DFT results

* ZnHfF6 (space group R-3), on the lattice of ZnTiF6: r2SCAN+D3(BJ) lowest optical-branch frequency at the BZ center (negative for an imaginary mode) 121.8 1/cm, mean high-frequency relative permittivity 2.376, directionally averaged long-wavelength refractive index 1.541, birefringence Δn (ne − no) 0.001
* Al1 Mn1 Si1 (space group Pnma, no. 62): HSE06 formation energy 0.10 eV/atom
* Ag1 At4 In1 (space group I-4, no. 82), biaxially strained by -1.6% in the (001) plane: r2SCAN+D4 computed bandgap energy 1.62 eV
* Co1 Hf2 P1 (space group Amm2, no. 38): PBEsol density 11.87 g/cm^3, average nearest-neighbor distance 2.470 Å, lattice parameter a 3.651 Å, b 3.546 Å, length of lattice vector c 9.661 Å, first-shell ⟨d⟩ at the Hf site 2.810 Å
* N1 O1 Se2 (space group P-1, no. 2): rVV10 lowest optical-branch frequency at the BZ center (negative for an imaginary mode) 39.79 1/cm
* Fe1 In2 Ru1 Sc2 (space group Amm2, no. 38), under uniaxial strain of +3.6% in the [100] direction, other dimensions fixed: MACE-MPA-0 (machine-learned potential) lowest optical-branch frequency at the BZ center (negative for an imaginary mode) 72.12 1/cm
* Hg1 S1 Te4 Zn4 (space group I-4, no. 82): Stillinger-Weber (force field) (remark: without LO-TO splitting) highest Γ-point phonon frequency 409 1/cm
* perovskite KMgF3, [001], [110] shear strain component = +3.38%: PET-MAD-S 1.6 (machine-learned potential) average lattice thermal conductivity at 300 K 7.629 W/(m·K), orientation-averaged phonon thermal conductivity at 300 K for isotopically pure material 7.702 W/(m·K) [experimental value: unstrained KMgF3 (Pm-3m): thermal conductivity = 10 W/(m K) (295 K)]
* Cu2 La1 Ni1 (space group R-3m, no. 166): HSE06 (remark: doubtful: it includes the strain energy of another functional's geometry) formation energy -0.10 eV/atom
* Ag1 Ca1 I1 Se1 (space group R-3m, no. 166): r2SCAN+D3(BJ) computed bandgap energy 2.00 eV
* Cr2 Ni9 W1 (space group P-3m1, no. 164): PBEsol+SOC average DOS within approximately ±0.4 eV of the Fermi level 0.983 states/eV per atom, largest local magnetic moment (spin contribution) 2.625 μ_B, magnitude of the largest atomic orbital magnetic moment 0.045 μ_B
* Br2 K3 N4 Na1 (space group Cm, no. 8): r2SCAN mean distance between the bromine site and the 6 closest atoms 3.165 Å